First-principles data

When ScAuSn (F-43m) (constrained to the LuAuSn lattice) is calculated with HSE, the calculated minimum direct band gap is 1.477 eV.

When BN (Fmm2) (uniaxial strain ε = -2.4% along [100]) is calculated with GW (G0W0@PBE), the calculated minimum direct band gap is 6.327 eV. As measured, BN (hexagonal (h-BN), P63/mmc) has a smallest direct gap of 6.45 eV (film, doped, 300 K, photocurrent excitation spectroscopy).

We ran GGA-PBEsol on a 2D sheet of Tl2Ga2S3Te and found that its calculated minimum direct band gap is 0.382 eV.

When SnC (P-6m2) is calculated with HSE06@PBE, the calculated minimum direct band gap is 1.732 eV.